1. CuAu-ordered GaAlN2 (P-4m2): MACE-MPA-0 (machine-learned potential) volume per atom 11.2 Å³/atom
2. CoAl3 (P4/mmm), +2.4% (001) biaxial strain: DFT-LDA volume per atom 13.8 Å³/atom
3. cubic perovskite PbTiO3, Pmmm initial structure: GGA-PBE volume per atom 12.5 Å³/atom [observed: PbTiO3 (P4mm): volume 12.67 Å³/atom (158 K, diffraction)]
4. W5Mo2 (I4/mmm), +2.4% (001) biaxial strain: GGA-PBE volume per atom 16.6 Å³/atom
5. HfTa2MoC4 (R3m), +1.5% [1-100] uniaxial strain: GGA-PBEsol volume per atom 11.1 Å³/atom
6. ordered Ge0.25Si0.75O2 (C2/m), +1% (010) biaxial strain: r²SCAN volume per atom 8.3 Å³/atom
7. alpha-quartz SiO2: r²SCAN (remark: doubtful) volume per atom 12.7 Å³/atom [observed: volume 12.62 Å³/atom (diffraction)]
8. γ-TaNO, -0.5% [010] uniaxial strain: SevenNet-0 (machine-learned potential) volume per atom 13.7 Å³/atom [observed: unstrained TaNO (C2/m): volume 13.51 Å³/atom (diffraction)]
9. W2TiN3 (P-6m2): SevenNet-0 (machine-learned potential) volume per atom 10.3 Å³/atom
10. TiTa2Si6 (C222): PET-OMat-S (machine-learned potential) volume per atom 14.5 Å³/atom
11. ordered Ba0.5Ca0.5TiO3 (Imm2): rigid-ion Morse (force field) (remark: doubtful) volume per atom 12.2 Å³/atom
12. InGa6As7 (R3m), at 2 GPa: MACE-MPA-0 (machine-learned potential) volume per atom 23.8 Å³/atom
13. ordered PtS0.5Se1.5 (P3m1): PBE+D3(BJ) volume per atom 19.1 Å³/atom
14. rocksalt PbSe (Fm-3m), under 1.5 GPa: SevenNet-0 (machine-learned potential) volume per atom 29.1 Å³/atom [observed: PbSe (Fm-3m) at ambient pressure: volume 28.71 Å³/atom (diffraction)]
15. ordered Zn0.5Hg0.5S0.5Se0.5 (P3m1), under 0.5 GPa: Stillinger-Weber (force field) volume per atom 23.8 Å³/atom
16. Cd2ZnTe3 (Imm2): GGA-PBEsol volume per atom 32.0 Å³/atom
17. NbRuCoAl (P4mm): SevenNet-0 (machine-learned potential) (remark: doubtful: it relaxed to a cell whose proportions differ from the given one's by over 8%) volume per atom 13.9 Å³/atom
18. BaCdAsF (P4/nmm): MACE-MPA-0 (machine-learned potential) volume per atom 24.6 Å³/atom
19. ordered InP0.375As0.625 (Pm), -1% (001) biaxial strain: PET-OMat-S+D3(BJ) (machine-learned potential) volume per atom 27.0 Å³/atom
20. rocksalt SnP: PW91 volume per atom 21.8 Å³/atom
21. MgCoTe2 (P-4m2): GGA-PBEsol (remark: not the ground state) volume per atom 27.4 Å³/atom
22. ceria (CeO2), +1.5% [111] uniaxial strain: PBE+D3 volume per atom 13.5 Å³/atom [observed: unstrained CeO2 (Fm-3m): volume 13.20 Å³/atom (diffraction)]
23. CdCu3O4 (P3m1): SevenNet-l3i5 (machine-learned potential) (remark: doubtful: it relaxed to a cell whose proportions differ from the given one's by over 8%) volume per atom 13.0 Å³/atom
24. ordered W0.5Mo0.5Se0.5Te1.5 (P3m1): PBE+D3(BJ) volume per atom 23.0 Å³/atom